InBNSb in P3m1 | PBEsol | V/N: 17.1 Å³ per atom
tetrataenite (NiFe), at 1.5 GPa | PBEsol | lowest optical phonon frequency at Γ (imaginary shown as negative): 215.2 cm^-1
GeSi3O8 in C2, -3% uniaxial strain along [001] | SCAN | calculated energy gap: 5.40 eV
CrOCl, freestanding sheet, +1.6% biaxial strain in its plane | RPBE+U | E_vac − E_VBM: 7.25 eV
orthorhombic Ba2TiSnO6 in Pmm2, No. 25 | r2SCAN (remark: doubtful) | hole effective mass m_h* harmonically averaged over directions: 1.159 m_0
tetragonal WReO6 in P4/mmm, No. 123 | PBEsol | D(E) averaged from about 0.2 eV below to about 0.2 eV above E_F: 0.163 states/eV per atom
stishovite (SiO2) in P4_2/mnm, No. 136 | r2SCAN (remark: doubtful: it includes the strain energy of another functional's geometry) | energy relative to the P3221 phase: 134.8 meV per atom
Ga2PAs in P3m1, P3m1 order with 17% unlike pairs | GFN1-xTB (tight binding) | total energy minus that of the P3m1 configuration in which 33% of pairs are unlike: 2.338 meV per atom
orthorhombic W2MoO9 in Cmmm, No. 65, -3% biaxial strain in the (010) plane | PBEsol | cell length a: 7.185 Å | unit cell dimension b: 12.92 Å | c: 3.689 Å | theoretical density: 5.891 g/cc | mean NN distance: 1.866 Å | shortest center-to-vertex distance in the O coordination polyhedron: 1.844 Å
tetragonal FeCo3 in P4/mmm, No. 123, +2% biaxial strain in the (001) plane | PBEsol | net spin moment: 1.83 μB/atom
LaSb2 in Cmcm, +1% biaxial strain in the (001) plane | PBEsol | calculated energy gap: 0.00 eV [lab value: unstrained LaSb2 (Cmce): band gap = 0 eV (a metal, no gap)]
MgZn3O4 in P3m1, -3% uniaxial strain along [0001] | PBE | E_strain: 4.553 meV per atom | stress along the uniaxial loading direction (positive for tension): -3.474 GPa
rhombohedral ScBiFe2O6 in R3, No. 146, spins alternating (0001) planes | PBE | calculated energy gap: 0.97 eV
Lu3ScAg4 in Im-3m | PET-MAD-S 1.6 (machine-learned potential) (remark: without LO-TO splitting) | highest-frequency Γ mode without LO–TO splitting: 164 cm^-1
monoclinic Ag3Cu3Sn2 in Pm, No. 6 | PET-MAD-S 1.6 (machine-learned potential) | lowest optical phonon frequency at Γ (imaginary shown as negative): 46.49 cm^-1
rhombohedral InGaSe2 in R3m, No. 160 | optB88-vdW | stiffness matrix element C44: 9.51 GPa
tetragonal Mn2CuNiIn8 in P422, No. 89 | MACE-MPA-0 (machine-learned potential) | stiffness matrix element C44: 24.72 GPa | Poisson's ratio (Voigt–Reuss–Hill average): 0.308 | polycrystalline P-wave velocity: 3.390 km s⁻¹ | speed of sound (shear waves, polycrystal): 1.787 km s⁻¹ | θ_D from elastic constants: 217.9 K
AlAu in R-3m | MS2 (remark: doubtful) | mean magnitude of the group velocity on the Fermi surface: 11.23 10⁵ m/s
rhombohedral BiSbSeTe2 in R3m, No. 160, +2.4% biaxial strain in the (0001) plane | PBE+D3(BJ) | E_strain: 7.673 meV per atom | mean biaxial stress (tension positive): 1.634 GPa
CuBr, freestanding sheet | rSCAN (remark: doubtful) | hole effective mass m_h* harmonically averaged over directions: 1.515 m_0
monoclinic MnCo2Cr2O8 in C2/m, No. 12 | PBE+U | maximum site-projected spin moment: 3.120 μ_B
hexagonal Pd2BiSn in P-6m2, No. 187 | PET-OMAD-S (machine-learned potential) | V/N: 20.9 Å³ per atom
trigonal Hf2N2S in P-3m1, No. 164 | r2SCAN | calculated energy gap: 1.18 eV
cubic SrNbO3, -3% uniaxial strain along [001] | PBEsol | D(E) averaged from about 0.2 eV below to about 0.2 eV above E_F: 0.228 states/eV per atom | E_strain: 13.99 meV per atom | stress along the uniaxial loading direction (positive for tension): -11.81 GPa
trigonal ZrSiC2 in P3m1, No. 156, P3m1 order with 38% unlike pairs | r2SCAN (remark: doubtful: it includes the strain energy of another functional's geometry) | energy relative to the P63mc ordering: -43.68 meV per atom
tetragonal BaPd2CTe in P4mm, No. 99, -1% biaxial strain in the (001) plane | PBEsol | D(E) averaged from about 0.2 eV below to about 0.2 eV above E_F: 0.394 states/eV per atom | E_strain: 1.580 meV per atom | mean biaxial stress (tension positive): -1.135 GPa
monoclinic Ba2LaNbS6 in C2/m, No. 12 | PBE | theoretical density: 4.227 g/cc | mean NN distance: 2.644 Å | cell length a: 12.43 Å | unit cell dimension b: 7.225 Å | c: 7.418 Å | conventional-cell β: 124.5 degrees
manganite (HMnO2) | PBE+U (remark: not the ground state) | net spin moment: 1.00 μB/atom
trigonal InGaSSe in P-3m1, No. 164, +3.6% biaxial strain in the (0001) plane, other dimensions held | PET-MAD-S 1.6+D3(BJ) (machine-learned potential) | E_strain: 20.74 meV per atom | mean biaxial stress (tension positive): 3.362 GPa
monoclinic Ta5TiN3 in Cm, No. 8 | RPBE | D(E) averaged from about 0.2 eV below to about 0.2 eV above E_F: 0.312 states/eV per atom
tetragonal FeSe in P4/nmm, No. 129, +3% uniaxial strain along [110] | rev-vdW-DF2 (remark: doubtful) | cell length a: 3.699 Å | c: 5.380 Å | theoretical density: 6.087 g/cc | mean NN distance: 2.303 Å | shortest center-to-vertex distance in the Se coordination polyhedron: 2.303 Å | longest Se–X distance (X = first-shell neighbor): 2.303 Å [lab value: unstrained FeSe (P4/nmm): density = 6.7 g/cm³ (300 K); unstrained FeSe (tetragonal PbO/PbFCl type, P4/nmm): a = 3.771, c = 5.523 Å (powder XRD)]
LaBiAl2O6 in P4/nbm | PBEsol+D3(BJ) (remark: doubtful: it includes the strain energy of another functional's geometry) | energy relative to the I-42m ordering: 3.555 meV per atom